{"formula": "ScGaO3", "sg": "R32", "case": "neutral Ga vacancy, 40-atom simulation cell", "xc": "DFT-PBEsol", "mean outward shift of the defect site's first shell of neighbours [Å]": 0.227, "largest shift of a host atom [Å]": 0.281}
{"formula": "AlGa2As3", "sg": "Cm", "case": "neutral As antisite on the Ga site, (001) biaxial strain ε = -1%, 30-atom cell, relative to the pure elements", "xc": "DFT-PBEsol", "remark": "doubtful", "formation energy [eV]": 2.1}
{"formula": "FeGa3O6", "sg": "R3", "xc": "SCAN", "remark": "doubtful: it includes the strain energy of another functional's geometry", "energy of mixing from Fe2O3 and Ga2O3 in the R-3c structure [meV/atom]": -71.82}
{"formula": "B2 RuAl", "lab value": "volume 13.39 Å³/atom (diffraction)", "xc": "DFT-PBE", "volume [Å³/atom]": 14}
{"formula": "HfTiSi2", "sg": "P21/m", "case": "Nb substituting for Hf, 1 in 8", "xc": "DFT (r2SCAN)", "density of states within about 0.4 eV of the Fermi level [states/eV per atom]": 0.340}
{"formula": "Pd", "sg": "Fm-3m", "case": "(111)-oriented surface, 13.4-Å-thick slab", "lab value": "bulk Pd (Fm-3m): band gap 0 eV (a metal, no gap)", "xc": "revPBE", "computed band gap [eV]": 0.0}
{"formula": "SnHfSSe3", "sg": "P3m1", "xc": "hybrid DFT (HSE06)", "computed widest gap near the Fermi level [eV]": 0.933, "computed gap between filled and empty levels [eV]": 0.933}
{"formula": "ordered Al0.625In0.25Ga0.125As", "sg": "I-4m2", "xc": "r2SCAN+D3(BJ)-ATM", "hole mass (harmonic mean over directions) [m_e]": 0.225, "energy of mixing from InGa3As4 and Al3InAs4 in the P-43m structure [meV/atom]": 1.076}
{"formula": "Zn2HgSeTe2", "sg": "P3m1", "case": "neutral Zn vacancy (next to 3 Se and 1 Te), 24-atom cell", "xc": "DFT-PBEsol", "mean outward shift of the defect site's first shell of neighbours [Å]": -0.066, "largest shift of a host atom [Å]": 0.226}
{"formula": "ordered Sn0.5Si0.5O2", "sg": "Cmmm", "case": "(010)-oriented surface, 13.0-Å-thick slab", "xc": "DFT-PBE", "ionization energy [eV]": 7.3}
{"formula": "In2NAs", "sg": "R3m", "xc": "DFT-PBEsol", "lattice constant a [Å]": 3.861, "lattice constant c [Å]": 19.78, "density [g/cm³]": 6.216, "mean distance to the nearest neighbour [Å]": 2.290, "shortest distance between two atoms [Å]": 2.159}
{"formula": "WP", "sg": "P-6m2", "case": "(11-20)-oriented surface, 11.2-Å-thick slab", "xc": "DFT-PBEsol", "density of states within about 0.2 eV of the Fermi level [states/eV per atom]": 0.549}
{"formula": "HgCdMgTe3", "sg": "C222", "xc": "LAK", "remark": "doubtful: it includes the strain energy of another functional's geometry", "energy of mixing from MgHg2Te3 and MgCd2Te3 in the I-4m2 structure [meV/atom]": 1.835}
{"formula": "CoPt2Ni", "sg": "Pmmm", "xc": "DFT-PBEsol", "bulk modulus [GPa]": 254}
{"formula": "VHfO4", "sg": "Cmmm", "case": "(100)-oriented surface, 6.5-Å-thick slab", "xc": "DFT-PBEsol", "ionization energy [eV]": 6.1}
{"formula": "CuBr2", "sg": "C2/m", "case": "sheet, 4 layers", "xc": "PBE+D3(BJ)", "cleavage energy [J/m2]": 0.3}
{"formula": "Ga2O3", "sg": "P-1", "case": "neutral O vacancy (site 1 of 3), 30-atom simulation cell", "lab value": "undoped Ga2O3 (β, C2/m): band gap 4.8 eV (298 K)", "xc": "HSE06@PBE", "computed widest gap near the Fermi level [eV]": 3.123, "computed gap between filled and empty levels [eV]": 3.123}
{"formula": "ZnMnO2", "sg": "P1", "xc": "DFT-PBE", "largest spin moment on one atom [μB]": 3.775}
{"formula": "TiSi", "sg": "Cmmm", "case": "(010)-oriented surface, 4.1-Å-thick slab", "xc": "DFT-PBEsol", "surface energy [J/m2]": 1.3}
{"formula": "Nb3In", "sg": "Pm-3n", "xc": "DFT-PBE", "density of states within about 0.4 eV of the Fermi level [states/eV per atom]": 1.356}
{"formula": "2H-AlN", "case": "neutral H interstitial defect, 48-atom simulation cell", "lab value": "undoped AlN (2H, P63mc): band gap 6.2 eV (300 K)", "xc": "PBE+D3", "computed widest gap near the Fermi level [eV]": 3.274, "computed gap between filled and empty levels [eV]": 0.314}
{"formula": "zinc-blende CdTe", "case": "(110)-oriented surface, 7.0-Å-thick slab", "lab value": "CdTe (zinc blende, F-43m): electron affinity 4.3 eV", "xc": "DFT-PBEsol", "electron affinity [eV]": 3.7}
{"formula": "ordered Hf0.5Zr0.5Se2", "sg": "C2/m", "case": "two-dimensional (2D) nanosheet, 1-layer slab", "xc": "DFT (LDA)", "ionization energy [eV]": 5.7}
{"formula": "In", "sg": "P6_3/mmc", "case": "(0001)-oriented surface, 8.3-Å-thick slab", "xc": "DFT-PBEsol", "density of states within about 0.2 eV of the Fermi level [states/eV per atom]": 0.573}
{"formula": "α-PdBi2", "sg": "C2/m", "case": "(010)-oriented surface, 6.4-Å-thick slab", "xc": "DFT-PBEsol", "surface energy [J/m2]": 0.7}
{"formula": "CuGaSiO4", "sg": "Cc", "xc": "PBEsol0", "computed widest gap near the Fermi level [eV]": 2.509, "computed gap between filled and empty levels [eV]": 2.509}
{"formula": "ordered InP0.2As0.8", "sg": "R3m", "case": "(11-20)-oriented surface, 8.6-Å-thick slab", "xc": "DFT-PBE", "electron affinity [eV]": 3.9}
{"formula": "MgO", "sg": "Fm-3m", "case": "(001)-oriented surface, 12.6-Å-thick slab", "xc": "DFT-PBEsol", "mean distance to the nearest neighbour [Å]": 2.099, "distance between the film's outermost nuclei [Å]": 10.58, "shortest distance between two atoms [Å]": 2.088}
{"formula": "Bi2Sb4Se9", "case": "two-dimensional (2D) nanosheet", "xc": "r2SCAN+rVV10", "remark": "doubtful: it includes the strain energy of another functional's geometry", "formation energy [eV/atom]": -0.3}
{"formula": "LiCoAs", "sg": "P4/nmm", "case": "(100) surface, 9.4 Å film", "xc": "DFT (r2SCAN)", "work function [eV]": 4.3}
{"formula": "BAlAsSb", "sg": "R3m", "case": "(11-20)-oriented surface, 5.8-Å-thick slab", "xc": "RPBE", "ionization energy [eV]": 4.1}
{"formula": "ordered Hf0.5Zr0.5GeO4", "sg": "I-4", "case": "neutral Ge vacancy (site 2 of 2), 24-atom simulation cell", "xc": "HSE06@PBE", "computed widest gap near the Fermi level [eV]": 3.287, "computed gap between filled and empty levels [eV]": 2.208, "net spin moment of the cell [μB]": 4, "largest spin moment on one atom [μB]": 0.452}